{"compound": "tetragonal lead hafnium zirconium oxide (Pb2HfZrO6)", "space_group": "P4/mmm, #123", "method": "mBJ", "calculated Eg [eV]": 3.56}
{"compound": "tetragonal Cs2LiLaCl6 (cesium lithium lanthanum chloride)", "space_group": "P4/mmm, #123", "method": "PBE+D3", "calculated Eg [eV]": 3.46}
{"compound": "orthorhombic barium zirconium titanium oxide (Ba2ZrTiO6)", "space_group": "Pmm2, #25", "system": "P = 6 GPa", "method": "B3LYP", "calculated Eg [eV]": 4.13, "measured": "Ba2ZrTiO6 (alloy, Pm-3m) at ambient pressure: band gap 3.3 eV (diffuse reflectance)"}
{"compound": "rhombohedral vanadium cobalt iridium silicide (V2CoIrSi8)", "space_group": "R3m, #160", "method": "PW91", "calculated Eg [eV]": 0.00}